ZrAs2Se5 (P-3m1)
functional: r2SCAN+rVV10
cell volume per atom: 24 A^3/atom

Sb₂SiSe₅ (No. 11)
functional: r2SCAN+rVV10
cell volume per atom: 28 A^3/atom

NbIn₂O₅ (No. 7)
functional: r²SCAN
cell volume per atom: 14 A^3/atom

Ru6Si (Cmcm)
functional: r²SCAN
cell volume per atom: 13 A^3/atom

GeNbO₄ (No. 9)
functional: r²SCAN
cell volume per atom: 13 A^3/atom

RhCd₃O₆ (No. 148)
functional: r²SCAN
cell volume per atom: 13 A^3/atom

TcReLaRbO₆ (No. 12)
functional: HSE
cell volume per atom: 13 A^3/atom

Al₂FeMn (No. 139)
functional: r²SCAN
cell volume per atom: 13 A^3/atom

NbBiSe₄ (No. 143)
functional: r2SCAN+rVV10
cell volume per atom: 26 A^3/atom

BiAsS3 (P21/c)
functional: r2SCAN+rVV10
cell volume per atom: 24 A^3/atom

Mg₅Se₃ (No. 63)
functional: r2SCAN+rVV10
cell volume per atom: 21 A^3/atom

Bi₂O₃ (No. 171)
functional: r²SCAN
cell volume per atom: 22 A^3/atom
experiment: Bi2O3 (P-421c): volume = 16.88 Å³/atom (diffraction)

HfMg₄N₄ (No. 60), spin polarization neglected
functional: r²SCAN
cell volume per atom: 13 A^3/atom

TlSbTe₂ (No. 166)
functional: r2SCAN+rVV10
cell volume per atom: 33 A^3/atom
experiment: volume = 32.93 Å³/atom (diffraction)

In₂PtPdRh₂Sb₂ (No. 10)
functional: r2SCAN+rVV10
cell volume per atom: 19 A^3/atom

Cu₂Nb₂B (No. 63)
functional: r²SCAN
cell volume per atom: 13 A^3/atom